First-principles data

At the HSE06 level, FeIn2S4 (I-42m) (remark: doubtful) shows a calculated band gap of 1.5 eV. When FeIn2S4 (alloy, Fd-3m) is measured, the band gap is 1.38 eV (300 K, optical transmission). At the r2SCAN level, Te(Br) (site 1 of 2) in Tl₂ReBr₆ (C2/m, #12) (1 in every 24 substituted) (remark: not the ground state) shows a net spin moment of the cell of 11 μB and a largest spin moment on one atom of 2.127 μB. At the HSE06 level, Au(Hg) in mercury(II) cyanamide (P2₁/c, #14) (1 in every 8 substituted) (remark: doubtful: a hybrid seldom loses a moment, so this one has probably kept a false state from its start) shows a calculated widest gap near the Fermi level of 2.936 eV, a calculated gap between filled and empty levels of 0.000 eV, a net spin moment of the cell of 0.000 μB and a largest spin moment on one atom of 0.061 μB. According to LDA, a (100)-oriented V₅Al surface (Cmmm, #65) (4.3 Å thick film) (remark: doubtful: it includes the strain energy of another functional's geometry) has a surface energy of 2.6 J/m2. According to PBEsol, V(Mg)⁰ (site 1 of 2) in Mg₃AgIn₁₂ (P4/mmm, #123) (32-atom simulation cell, with respect to the elemental phases) has a defect formation energy of 0.6 eV. At the PBEsol level, Ni(Ga)⁰ (site 2 of 2) in Ir₄NiCuGa₂ (P4/mmm, #123) (supercell of 32 atoms) shows a mean outward shift of the defect site's first shell of neighbours of -0.030 Å and a largest shift of a host atom of 0.030 Å. At the LDA level, Cd₄ZnHgS₆ (Cm, #8) shows a volume of 23 Å³/atom. At the PBEsol level, Ga(Si) in Sc₃Zn₄Si₂ (P31m, #157) (1 in every 6 substituted) shows a substitution energy of 0.2 eV. According to HSEsol, Nb(Si) in CaIrO3-type magnesium metasilicate (1 in every 12 substituted) has a calculated widest gap near the Fermi level of 2.742 eV, a calculated gap between filled and empty levels of 2.331 eV, a net spin moment of the cell of 1 μB and a largest spin moment on one atom of 0.500 μB. In experiments on undoped MgSiO3 (enstatite, Pbca), the band gap is 8.8 eV (300 K, normal-incidence specular reflectance). According to HSE06, V(Ni)⁰ in YNiB₄ (I4/mmm, #139) (24-atom simulation cell, with respect to the elemental phases) (remark: doubtful: it includes the strain energy of another functional's geometry) has a defect formation energy of 2.9 eV. At the PBEsol level, Ir2Pt (Cmcm) shows a density of states within about 0.4 eV of the Fermi level of 1.168 states/eV per atom. According to PBEsol, a (110)-oriented SnPo surface (F-43m, #216) (5.1 Å thick film) has a surface energy of 0.1 J/m2. At the r²SCAN+rVV10 level, Co(Zn) (next to 10 Zn) in MgNiZn₁₁ (P-1, #2) (1 in every 22 substituted) shows a density of states within about 0.4 eV of the Fermi level of 0.290 states/eV per atom. According to HSE06, a (100)-oriented ordered Mg₀.₄Zn₀.₆S₀.₈Se₀.₂ surface (I-4m2, #119) (7.8 Å thick film) has a calculated band gap of 3.4 eV. At the HSE06 level, TiAl₂ (Pmmn, #59) (remark: doubtful: it includes the strain energy of another functional's geometry) shows an energy of formation of -0.2 eV/atom. At the r²SCAN+D3(BJ) level, In4Se3S (P63mc) shows a lattice constant a of 3.985 Å and a lattice constant c of 33.51 Å.